First-principles data

Task: estimate the LDA result for vacancy-compensated Ga-doped Pca2₁ ZrO$_2$, Ga on 6.25% of cation sites and vacancies on 1.56% of O sites ((111) film, equibiaxial strain 0%, one SQS realization, cell contents Zr$_{30}$Ga$_2$O$_{63}$) (remark: not checked against measurements).
Answer: a-axis length 5.199 Å, b-axis lattice parameter 5.007 Å and unit-cell edge c 5.020 Å

Task: estimate the PBEsol result for layered hexagonal GaN doped with 25 cat% In, held flat (zero pressure, one Ga$_{36}$In$_{12}$N$_{48}$ SQS) (remark: not checked against measurements).
Answer: a-axis length 3.407 Å and unit-cell edge c 4.816 Å

Task: estimate the PBEsol result for rocksalt MgO with 2 Mg replaced by Be in a supercell of 16 formula units (one quasi-random cell, (001) film clamped to the lattice of TiN, space group P1, pseudocubic axes a ≤ b) (remark: not checked against measurements).
Answer: unit-cell dimension a 4.199 Å, unit cell parameter b 4.213 Å, cell parameter along the c axis 4.175 Å, V$_f$.u. 18.47 Å^3 and max(abs(α − 90°), abs(β − 90°), abs(γ − 90°)) 0.6 deg

Task: estimate the r2SCAN+rVV10 result for rock salt GaN with Zn on 16.7% of the cation sites and Zr on 16.7% of the cation sites (stress-free, one quasi-random Ga32Zn8Zr8N48 cell) (remark: not checked against measurements).
Answer: a-axis length 4.314 Å

Q: What does r2SCAN+rVV10 give for GaN (wurtzite), La content 25% of cation sites (zero pressure, one Ga$_{36}$La$_{12}$N$_{48}$ SQS) (remark: not checked against measurements)?
A: The a-axis length is 3.375 Å and the unit-cell edge c is 5.410 Å.

Q: What does LDA give for zinc blende ZnO with uncompensated vacancies on 4.17% of the O sites (variable-cell relaxation to zero stress, Zn$_{48}$O$_{46}$ supercell) (remark: not checked against measurements)?
A: The a-axis length is 4.461 Å.

Task: estimate the LDA result for BeO (wurtzite), Zn content 8.33% of cation sites (zero pressure, one Be$_{44}$Zn$_4$O$_{48}$ SQS) (remark: not checked against measurements).
Answer: a-axis length 2.712 Å and unit-cell edge c 4.400 Å

Q: What does PBEsol give for layered hexagonal GaN doped with 41.7 cat% Sc, held flat (lattice-matched in plane to wurtzite (0001), biaxially strained by +1%, one SQS supercell (Ga$_{28}$Sc$_{20}$N$_{48}$)) (remark: not checked against measurements)?
A: The a-axis length is 3.365 Å and the unit-cell edge c is 4.699 Å.

Task: estimate the PBEsol result for ZnO (wurtzite), Mg content 66.7% of cation sites ((0001) film, equibiaxial strain +1%, one SQS realization, cell contents Mg$_{32}$Zn$_{16}$O$_{48}$) (remark: not checked against measurements).
Answer: a-axis length 3.300 Å and unit-cell edge c 5.055 Å

Task: estimate the LDA result for cubic rocksalt (B1) GaN with zinc and hafnium substituting 12.5% and 12.5% of the cations, respectively (zero pressure, one Ga$_{36}$Zn$_6$Hf$_6$N$_{48}$ SQS) (remark: not checked against measurements).
Answer: a-axis length 4.249 Å

Q: What does r²SCAN give for Ir$_3$Sn$_7$ [Im-3m]?
A: The unit cell dimension a is 9.429 Å.
Experiment gives it a = 9.353 Å (diffraction).

Task: estimate the LDA result for vacancy-compensated La-doped Pca2₁ Hf$_{0.5}$Zr$_{0.5}$O$_2$, La on 6.25% of cation sites and vacancies on 1.56% of O sites ((111) film, equibiaxial strain +3%, one SQS realization, cell contents Hf$_{15}$Zr$_{15}$La$_2$O$_{63}$) (remark: not checked against measurements).
Answer: a-axis length 5.281 Å, b-axis lattice parameter 5.088 Å and unit-cell edge c 5.104 Å